1. CoPd3GeSi3 [Pm]: PBE density of states N(E) averaged over approximately E<sub>F</sub> ± 0.2 eV 0.305 states/eV per atom
2. InBN<sub>2</sub> [P3m1, no. 156]: r2SCAN+rVV10 density of states N(E) averaged over approximately E<sub>F</sub> ± 0.2 eV 0.552 states/eV per atom, Fermi velocity averaged over the Fermi surface 3.155 10⁵ m/s
3. rhombohedral elemental antimony [R-3m, no. 166], biaxial ε<sub>∥</sub> = +1.5%, (11-20) plane: r2SCAN+D4 (remark: doubtful: the k-mesh, or the interpolation on it, may be too coarse) density of states N(E) averaged over approximately E<sub>F</sub> ± 0.2 eV 0.067 states/eV per atom
4. ordered ZrGe<sub>0.5</sub>Si<sub>1.5</sub> [C2, no. 5]: PBEsol density of states N(E) averaged over approximately E<sub>F</sub> ± 0.2 eV 0.328 states/eV per atom
5. Nb<sub>4</sub>HfN<sub>5</sub> [Immm, no. 71]: revPBE density of states N(E) averaged over approximately E<sub>F</sub> ± 0.2 eV 0.350 states/eV per atom
6. Mn<sub>2</sub>As (dimanganese arsenide) [P-62m, no. 189]: PBE density of states N(E) averaged over approximately E<sub>F</sub> ± 0.2 eV 0.893 states/eV per atom, spin polarisation near the Fermi level -68.82 %, highest spin moment of any atom 3.002 μB [experiment: Mn2As (P4/nmm): ordered moment = 3.5 μB (for Mn, neutron powder diffraction)]
7. BiAg [P4/mmm, no. 123]: r2SCAN density of states N(E) averaged over approximately E<sub>F</sub> ± 0.2 eV 0.370 states/eV per atom, Fermi velocity averaged over the Fermi surface 12.21 10⁵ m/s
8. W<sub>2</sub>CSi [P-6m2, no. 187]: r2SCAN density of states N(E) averaged over approximately E<sub>F</sub> ± 0.2 eV 0.289 states/eV per atom, Fermi velocity averaged over the Fermi surface 5.151 10⁵ m/s, VRH shear modulus G 180.8 GPa, polycrystalline Young's modulus (Hill) 451.3 GPa, second-order elastic constant C<sub>11</sub> 462.2 GPa, second-order elastic constant C<sub>12</sub> 180.4 GPa
9. Pd2SnGe [Pmn21]: LDA density of states N(E) averaged over approximately E<sub>F</sub> ± 0.2 eV 0.235 states/eV per atom
10. Ag<sub>2</sub>RbSbTe<sub>4</sub> [I-42m, no. 121]: PBEsol (remark: doubtful) density of states N(E) averaged over approximately E<sub>F</sub> ± 0.2 eV 0.083 states/eV per atom
11. InAg [P4/mmm, no. 123], +3.6% biaxial (001) strain at constant perpendicular cell length: r2SCAN+D4 density of states N(E) averaged over approximately E<sub>F</sub> ± 0.2 eV 0.350 states/eV per atom, Fermi velocity averaged over the Fermi surface 11.99 10⁵ m/s, strain energy E<sub>s</sub> 24.50 meV per atom, average of the two in-plane principal stresses (tension taken as positive) 4.779 GPa
12. ordered W<sub>0.5</sub>Mo<sub>0.5</sub>N [P3m1, no. 156]: LDA (VWN) density of states N(E) averaged over approximately E<sub>F</sub> ± 0.2 eV 0.676 states/eV per atom, Fermi velocity averaged over the Fermi surface 3.542 10⁵ m/s
13. CuSbS2 [R3m], at 2 GPa: TPSS density of states N(E) averaged over approximately E<sub>F</sub> ± 0.2 eV 0.565 states/eV per atom, Fermi velocity averaged over the Fermi surface 4.789 10⁵ m/s
14. Ru<sub>3</sub>TaTi<sub>2</sub> [P4/mmm, no. 123]: PBEsol density of states N(E) averaged over approximately E<sub>F</sub> ± 0.2 eV 0.550 states/eV per atom
15. VC [P-6m2], +2% biaxial strain in the (0001) plane: PBE density of states N(E) averaged over approximately E<sub>F</sub> ± 0.2 eV 0.762 states/eV per atom, Fermi velocity averaged over the Fermi surface 2.617 10⁵ m/s, spin polarisation near the Fermi level -3.94 %, highest spin moment of any atom 0.494 μB
16. WAs<sub>2</sub> (tungsten diarsenide) [I4/mmm, no. 139]: PBE+D3(BJ) density of states N(E) averaged over approximately E<sub>F</sub> ± 0.2 eV 0.629 states/eV per atom, Fermi velocity averaged over the Fermi surface 5.828 10⁵ m/s
17. Y<sub>2</sub>NiMnO<sub>6</sub> (yttrium nickel manganite) [P-6m2, no. 187]: PBE (remark: doubtful) density of states N(E) averaged over approximately E<sub>F</sub> ± 0.2 eV 0.232 states/eV per atom, spin polarisation near the Fermi level 24.57 %
18. NiMnCoFe [Pmmm, no. 47], constrained to the FeCoPdNi lattice: PBE density of states N(E) averaged over approximately E<sub>F</sub> ± 0.2 eV 1.695 states/eV per atom, spin polarisation near the Fermi level -1.91 %, highest spin moment of any atom 2.566 μB
19. Ti<sub>3</sub>ZrSi<sub>2</sub>Ge<sub>2</sub> [Pm, no. 6], at 8 GPa: LDA density of states N(E) averaged over approximately E<sub>F</sub> ± 0.2 eV 0.388 states/eV per atom
20. ordered InP<sub>0.5</sub>Sb<sub>0.5</sub> [P3m1, no. 156]: r2SCAN (remark: doubtful) density of states N(E) averaged over approximately E<sub>F</sub> ± 0.2 eV 0.024 states/eV per atom
21. Li<sub>6</sub>CSe [P-6m2, no. 187]: PBE density of states N(E) averaged over approximately E<sub>F</sub> ± 0.2 eV 0.100 states/eV per atom
22. Ti<sub>3</sub>WHfC<sub>5</sub> [R3m, no. 160], -1.5% biaxial (0001) strain at constant perpendicular cell length: r2SCAN density of states N(E) averaged over approximately E<sub>F</sub> ± 0.2 eV 0.190 states/eV per atom
23. NaCl-type lanthanum monoarsenide, -3.6% biaxial (001) strain at constant perpendicular cell length: PBE+D3(BJ) (remark: doubtful) density of states N(E) averaged over approximately E<sub>F</sub> ± 0.2 eV 0.135 states/eV per atom
24. Sr2PtO2S2 [Imm2], at 9 GPa: PBE (remark: doubtful) density of states N(E) averaged over approximately E<sub>F</sub> ± 0.2 eV 0.093 states/eV per atom
25. VTi<sub>3</sub>O<sub>6</sub> [R3, no. 146]: PBEsol (remark: doubtful) density of states N(E) averaged over approximately E<sub>F</sub> ± 0.2 eV 0.277 states/eV per atom
26. Ni<sub>3</sub>Fe<sub>5</sub> [C222, no. 21], biaxial ε<sub>∥</sub> = +1%, (001) plane: PBEsol density of states N(E) averaged over approximately E<sub>F</sub> ± 0.2 eV 0.888 states/eV per atom, spin polarisation near the Fermi level -48.06 %, highest spin moment of any atom 2.567 μB, strain energy E<sub>s</sub> 2.275 meV per atom, average of the two in-plane principal stresses (tension taken as positive) 3.715 GPa
27. MoW<sub>2</sub>Ge<sub>3</sub>Si<sub>3</sub> [I4mm, no. 107], biaxial ε<sub>∥</sub> = +1%, (001) plane: r2SCAN (remark: doubtful: the average over energy may be far from the value at the Fermi level itself, and can even change the other way) density of states N(E) averaged over approximately E<sub>F</sub> ± 0.2 eV 0.115 states/eV per atom
28. B32 GaLi: PBEsol+SOC (remark: doubtful) density of states N(E) averaged over approximately E<sub>F</sub> ± 0.2 eV 0.139 states/eV per atom
29. 3R-niobium(IV) selenide: PBE+D3(BJ) density of states N(E) averaged over approximately E<sub>F</sub> ± 0.2 eV 0.865 states/eV per atom, Fermi velocity averaged over the Fermi surface 2.631 10⁵ m/s
30. Cu3In5 [Pm], -1.5% biaxial strain in the (001) plane: PBEsol density of states N(E) averaged over approximately E<sub>F</sub> ± 0.2 eV 0.351 states/eV per atom, strain energy E<sub>s</sub> 2.932 meV per atom, average of the two in-plane principal stresses (tension taken as positive) -1.448 GPa
31. Zr<sub>2</sub>HfCN<sub>2</sub> [P3m1, no. 156]: PBEsol density of states N(E) averaged over approximately E<sub>F</sub> ± 0.2 eV 0.292 states/eV per atom
32. Ta2VP3 [P-6]: r2SCAN+rVV10 density of states N(E) averaged over approximately E<sub>F</sub> ± 0.2 eV 0.478 states/eV per atom